- Na7Sn2H in Cmcm: r2SCAN meta-GGA density 2.65 g/cm³, E_coh per atom 1.83 eV atom⁻¹, density of states at the Fermi level 0.241 per eV per atom
- L12 Pt3Sc in Pm-3m, No. 221: r2SCAN meta-GGA density 16.63 g/cm³, decomposition energy (negative if stable) -134 meV per atom, E_coh per atom 6.39 eV atom⁻¹, density of states at the Fermi level 0.73 per eV per atom
- cubic AlAuZr in F-43m, No. 216: r2SCAN meta-GGA density 8.40 g/cm³, decomposition energy (negative if stable) 24 meV per atom, E_coh per atom 4.90 eV atom⁻¹
- monoclinic FMoO3Rb in Cm, No. 8: r2SCAN meta-GGA V/N 16.2 Å³/atom
- trigonal O6TeThZn in P312, No. 149: HSE06 with spin-orbit coupling proportion of conduction band edge spin polarization along one axis, HSE06 hybrid functional 53 %, spin splitting at the bottom of the conduction band with the HSE06 hybrid functional 1 meV, HSE06 band-gap energy (SOC included) 4.79 eV, HSE06 spin splitting at the valence band maximum 84 meV, αR (CBM, HSE06) 0.06 eV Å, overall single-axis fraction of the CBM spin texture (HSE06) 53 %
- orthorhombic Au3Ga2Rb in Pnma, No. 62: r2SCAN meta-GGA V/N 22.2 Å³/atom; vs expt.: volume 21.82 Å³/atom (293 K, diffraction)
- tetragonal potassium trichloride in P4/mmm, No. 123: r2SCAN+rVV10 enthalpy of formation -1.21 eV atom⁻¹
- defect chalcopyrite HgGa2S4 in I-4: r2SCAN meta-GGA high-frequency dielectric constant ε∞ (r2SCAN) 6.13
- wurtzite-stannite copper zinc tin sulfide: r2SCAN+rVV10 calculated Kane energy EP of the lowest direct interband transition 0.87 eV
- rhombohedral Cr2S3Sc2Se3 in R3, No. 146: r2SCAN+rVV10 electron effective mass 1.05 m_0
- orthorhombic BaPr4Pt5 in Cmcm, No. 63: r2SCAN+rVV10 largest principal value of the plasma frequency tensor 4.93 eV, ħω_p,max − ħω_p,min 3.02 eV
- cubic cuprous chloride in Fm-3m, No. 225: r2SCAN meta-GGA enthalpy of formation -0.41 eV atom⁻¹; vs expt.: CuCl (nantokite, F-43m): formation enthalpy -137.2 kJ/mol (298 K)